DFT results

With BLYP+D3(BJ), we obtain for the sphalerite zinc selenide (110) surface (6.0 Å slab) a surface energy γ of 0.78 J m⁻². Measurements on the (110) surface of ZnSe (F-43m) find a surface energy of 0.6 J/m² ((110) face, fracture energy, fracture experiments). With LDA, we obtain for a two-dimensional structure of ordered Zr$_{0.5}$Ti$_{0.5}$PCl (space group #25) (layer number N = 1) an average DOS within approximately ±0.2 eV of the Fermi level of 0.155 states/eV per atom. Calculations on the $\mathrm{Cl_{Te}}$ defect (site 2 of 3) in Hf$_3$SSe$_2$Te$_3$ (space group #156) (x_Cl = 16.7%) with r2SCAN+D3(BJ) yield an average DOS within approximately ±0.4 eV of the Fermi level of 0.275 states/eV per atom. With PBEsol, we obtain for the neutral $\mathrm{V_{Sn}}$ defect in NaCl-type tin selenide (32-atom cell, Se-rich growth conditions) an energy of formation of -0.05 eV. Calculations on the neutral $\mathrm{V_{Hf}}$ defect (site 3 of 3) in ordered Hf$_{0.5}$Zr$_{0.5}$N (space group #6) (supercell of 24 atoms) with SCAN yield an average DOS within approximately ±0.4 eV of the Fermi level of 0.252 states/eV per atom. With LDA, we obtain for the neutral $\mathrm{V_{N}}$ defect (site 2 of 4) in ordered In$_{0.75}$Ga$_{0.25}$N (space group #156) (relative to the pure elements, supercell of 32 atoms) (remark: doubtful: it includes the strain energy of another functional's geometry) an energy of formation of 1.92 eV. Calculations on MoSiC$_2$ (space group #186) with PW91 yield an average DOS within approximately ±0.4 eV of the Fermi level of 0.463 states/eV per atom. Calculations on Se substituting for Te (site 1 of 2) in Te (space group P4/mmm) (12.5% Se) with PBEsol yield an average DOS within approximately ±0.4 eV of the Fermi level of 0.553 states/eV per atom. With PBE, we obtain for the neutral $\mathrm{Mn_{Hg}}$ defect in CsCl-type HgMn (32-atom cell, Hg-rich growth conditions) an energy of formation of -0.04 eV. With PBE0@PBE, we obtain for the hexagonal cesium cadmium bromide (10-10) surface (19.8 Å slab) a theoretical E$_g$ of 4.88 eV. As measured, bulk CsCdBr3 (P63/mmc) has an optical gap of 4.1 eV (experimental value quoted from earlier work). With PET-OMat-S (machine-learned potential), we obtain for the (110) surface of CrTiHfN3 (space group I4mm) (6.5 Å film) a surface energy γ of 1.04 J m⁻². Calculations on a two-dimensional structure of ordered W$_{0.5}$Mo$_{0.5}$O$_3$ (space group #38) (layer number N = 1) with rev-vdW-DF2 yield a cleavage energy of 0.29 J m⁻². With r²SCAN, we obtain for the MoWC (001) surface (space group #18) (6.0 Å slab) a surface energy γ of 3.37 J m⁻². With PBE, we obtain for the $\mathrm{Sc_{Ca}}$ defect in CdCaLi$_4$Ge$_2$ (space group #166) (on 1 of 4 sublattice sites) a substitution energy of -0.06 eV. Calculations on a neutral Pt vacancy in A15 Mo3Pt (space group Pm-3n) (32-atom cell) with PBEsol yield an average DOS within approximately ±0.4 eV of the Fermi level of 0.954 states/eV per atom. With PBE0, we obtain for In$_2$AgKSe$_4$ (space group #82) a theoretical E$_g$ of 1.84 eV. With PBEsol, we obtain for the Al$_2$RuCo (110) surface (space group #123) (10.3 Å slab) an average nearest-neighbor distance of 2.469 Å, a slab thickness between the outermost nuclei of 8.304 Å and a shortest interatomic distance of 2.389 Å. With HSE06@PBE, we obtain for the neutral $\mathrm{V_{O}}$ defect (site 1 of 4) in ordered LuSi$_2$Ta$_{0.5}$Nb$_{0.5}$O$_8$ (space group #115) (supercell of 24 atoms) (remark: doubtful) a theoretical maximum bandgap in the neighbourhood of the Fermi energy of 2.170 eV. With r2SCAN+rVV10, we obtain for a two-dimensional structure of 3R-niobium disulfide (space group #160) (2 layers thick) a work function of 6.27 eV. With PBE+D3, we obtain for a two-dimensional structure of ordered InSe$_{0.5}$S$_{0.5}$ (space group #8) (2 layers thick) (remark: doubtful) an IP of 5.61 eV. With MACE-MPA-0 (machine-learned potential), we obtain for the $\mathrm{Mn_{Ti}}$ defect in NbTiZrN$_3$ (space group #107) (on 1 of 5 sublattice sites) a substitution energy of 2.95 eV. Calculations on the Zn$_2$CdO$_3$ (010) surface (space group #44) (20.0 Å slab) with PBEsol yield an average nearest-neighbor distance of 1.984 Å, a slab thickness between the outermost nuclei of 18.70 Å and a shortest interatomic distance of 1.858 Å. With PBE, we obtain for the NiPdSi (10-10) surface (space group #189) (16.0 Å slab) an average DOS within approximately ±0.2 eV of the Fermi level of 0.313 states/eV per atom. Calculations on the Ni$_5$Pd$_2$ (100) surface (space group #12) (8.3 Å slab) with PET-OMat-S (machine-learned potential) yield a surface energy γ of 1.96 J m⁻².